DFT results

compound; symmetry; measured; functional; remark; result
spinel nickel germanate; -; -; PBEsol+DMFT at 600 K, paramagnetic; -; "largest unscreened (instantaneous) local moment along one axis within DMFT 1.91 Bohr magnetons; largest PM-state long-lived site magnetic moment along one axis calculated with DMFT 1.88 Bohr magnetons; DMFT band gap in the paramagnetic phase 4.2 eV"
triclinic ZnNi₉O₁₀; P1̄, No. 2; -; r2SCAN+DMFT at 600 K, paramagnetic; -; "largest unscreened (instantaneous) local moment along one axis within DMFT 1.91 Bohr magnetons; largest PM-state long-lived site magnetic moment along one axis calculated with DMFT 1.88 Bohr magnetons; DMFT band gap in the paramagnetic phase 4.59 eV"
V4O7; P-1; -; r2SCAN+DMFT at 600 K, paramagnetic; -; "largest unscreened (instantaneous) local moment along one axis within DMFT 2.18 Bohr magnetons; largest PM-state long-lived site magnetic moment along one axis calculated with DMFT 1.93 Bohr magnetons"
hexagonal CsCrF₄; P6̄2m, No. 189; -; PBEsol+DMFT at 600 K, paramagnetic; -; "largest unscreened (instantaneous) local moment along one axis within DMFT 3.01 Bohr magnetons; largest PM-state long-lived site magnetic moment along one axis calculated with DMFT 2.93 Bohr magnetons; DMFT band gap in the paramagnetic phase 2.8 eV"
O3-NaTiO₂; -; -; r2SCAN+DMFT at 600 K, paramagnetic; -; "largest unscreened (instantaneous) local moment along one axis within DMFT 1.33 Bohr magnetons; largest PM-state long-lived site magnetic moment along one axis calculated with DMFT 0.39 Bohr magnetons; DMFT bandgap Eg in the PM phase 0.0 eV"
Ca3CoMnO6; C2/c; Ca3CoMnO6 (R-3c): band gap = 1.73 eV (film, UV-visible absorption); PBEsol+DMFT at 600 K, paramagnetic; -; "largest unscreened (instantaneous) local moment along one axis within DMFT 3.11 Bohr magnetons; largest PM-state long-lived site magnetic moment along one axis calculated with DMFT 2.93 Bohr magnetons; DMFT band gap in the paramagnetic phase 2.4 eV"
trigonal HfVI₆; P3̄1m, No. 162; -; PBEsol+DMFT at 600 K, paramagnetic; -; "largest unscreened (instantaneous) local moment along one axis within DMFT 3.15 Bohr magnetons; largest PM-state long-lived site magnetic moment along one axis calculated with DMFT 3.01 Bohr magnetons; DMFT band gap in the paramagnetic phase 1.37 eV"
Ruddlesden-Popper Sr₄Fe₃O₁₀; -; -; PBEsol+DMFT at 600 K, paramagnetic; -; "largest unscreened (instantaneous) local moment along one axis within DMFT 4.02 Bohr magnetons; largest PM-state long-lived site magnetic moment along one axis calculated with DMFT 3.88 Bohr magnetons; DMFT band gap in the paramagnetic phase 0.0 eV"
CoMn2O4; I41/amd; -; PBEsol+DMFT at 600 K, paramagnetic; -; "largest unscreened (instantaneous) local moment along one axis within DMFT 3.98 Bohr magnetons; largest PM-state long-lived site magnetic moment along one axis calculated with DMFT 3.90 Bohr magnetons; DMFT band gap in the paramagnetic phase 1.93 eV"
orthorhombic BaMnSnS₄; Fdd2, No. 43; band gap = 1.9 eV (orthorhombic); PBEsol+DMFT at 600 K, paramagnetic; -; "largest unscreened (instantaneous) local moment along one axis within DMFT 4.78 Bohr magnetons; largest PM-state long-lived site magnetic moment along one axis calculated with DMFT 4.76 Bohr magnetons; DMFT band gap in the paramagnetic phase 2.52 eV"
rhombohedral BaNi₃V₂O₈(OH)₂; R3̄m, No. 166; -; r2SCAN+DMFT at 600 K, paramagnetic; -; "largest unscreened (instantaneous) local moment along one axis within DMFT 1.89 Bohr magnetons; largest PM-state long-lived site magnetic moment along one axis calculated with DMFT 1.85 Bohr magnetons; DMFT band gap in the paramagnetic phase 3.35 eV"
σ-Ni2P2O7; P21/c; -; r2SCAN+DMFT at 600 K, paramagnetic; -; "largest unscreened (instantaneous) local moment along one axis within DMFT 1.93 Bohr magnetons; largest PM-state long-lived site magnetic moment along one axis calculated with DMFT 1.90 Bohr magnetons; DMFT band gap in the paramagnetic phase 6.98 eV"
monoclinic GaRuO₄; P2₁/c, No. 14; -; r2SCAN+DMFT at 600 K, paramagnetic; -; "largest unscreened (instantaneous) local moment along one axis within DMFT 2.54 Bohr magnetons; largest PM-state long-lived site magnetic moment along one axis calculated with DMFT 2.17 Bohr magnetons; DMFT bandgap Eg in the PM phase 0.0 eV"
TlFe3(SO4)2(OH)6; R-3m; -; PBEsol+DMFT at 600 K, paramagnetic; -; "largest unscreened (instantaneous) local moment along one axis within DMFT 4.75 Bohr magnetons; largest PM-state long-lived site magnetic moment along one axis calculated with DMFT 4.72 Bohr magnetons; DMFT band gap in the paramagnetic phase 3.44 eV"
rhombohedral MgNi₄O₈; R3̄m, No. 166; -; r2SCAN+DMFT at 600 K, paramagnetic; -; "largest unscreened (instantaneous) local moment along one axis within DMFT 1.87 Bohr magnetons; largest PM-state long-lived site magnetic moment along one axis calculated with DMFT 1.83 Bohr magnetons; DMFT band gap in the paramagnetic phase 1.2 eV"
monoclinic ZnCoSi₂O₆; C2/c, No. 15; -; PBEsol+DMFT at 600 K, paramagnetic; -; "largest unscreened (instantaneous) local moment along one axis within DMFT 2.91 Bohr magnetons; largest PM-state long-lived site magnetic moment along one axis calculated with DMFT 2.89 Bohr magnetons; DMFT band gap in the paramagnetic phase 4.43 eV"
CoAl2O4; Fd-3m; -; PBEsol+DMFT at 600 K, paramagnetic; -; "largest unscreened (instantaneous) local moment along one axis within DMFT 2.89 Bohr magnetons; largest PM-state long-lived site magnetic moment along one axis calculated with DMFT 2.87 Bohr magnetons"
orthorhombic BaPbMnS₄; Fdd2, No. 43; -; PBEsol+DMFT at 600 K, paramagnetic; -; "largest unscreened (instantaneous) local moment along one axis within DMFT 4.74 Bohr magnetons; largest PM-state long-lived site magnetic moment along one axis calculated with DMFT 4.71 Bohr magnetons; DMFT band gap in the paramagnetic phase 1.33 eV"
tetragonal PdCrSbO₆; P4₂nm, No. 102; -; PBEsol+DMFT at 600 K, paramagnetic; -; "largest unscreened (instantaneous) local moment along one axis within DMFT 3.07 Bohr magnetons; largest PM-state long-lived site magnetic moment along one axis calculated with DMFT 2.91 Bohr magnetons; DMFT band gap in the paramagnetic phase 1.56 eV"
rhombohedral ZnMn₃O₇; R3̄, No. 148; -; PBEsol+DMFT at 600 K, paramagnetic; -; "largest unscreened (instantaneous) local moment along one axis within DMFT 3.14 Bohr magnetons; largest PM-state long-lived site magnetic moment along one axis calculated with DMFT 2.93 Bohr magnetons; DMFT bandgap Eg in the PM phase 2.1 eV"
triclinic Na₂Mn₃O₇; P1̄, No. 2; -; PBEsol+DMFT at 600 K, paramagnetic; -; "largest unscreened (instantaneous) local moment along one axis within DMFT 3.14 Bohr magnetons; largest PM-state long-lived site magnetic moment along one axis calculated with DMFT 2.94 Bohr magnetons; DMFT band gap in the paramagnetic phase 1.88 eV"
monoclinic BaMnGaF₇; C2/c, No. 15; -; PBEsol+DMFT at 600 K, paramagnetic; -; "largest unscreened (instantaneous) local moment along one axis within DMFT 4.94 Bohr magnetons; largest PM-state long-lived site magnetic moment along one axis calculated with DMFT 4.93 Bohr magnetons; DMFT band gap in the paramagnetic phase 6.42 eV"
NaDyTi2O6; Pmn21; -; r2SCAN+DMFT at 600 K, paramagnetic; 4f moments left out; "largest unscreened (instantaneous) local moment along one axis within DMFT 1.14 Bohr magnetons; largest PM-state long-lived site magnetic moment along one axis calculated with DMFT 0.00 Bohr magnetons"
rutile MnF2; P42/mnm; band gap = 9.0 eV (rutile); PBEsol+DMFT at 600 K, paramagnetic; -; "largest unscreened (instantaneous) local moment along one axis within DMFT 4.93 Bohr magnetons; largest PM-state long-lived site magnetic moment along one axis calculated with DMFT 4.92 Bohr magnetons; DMFT band gap in the paramagnetic phase 5.72 eV"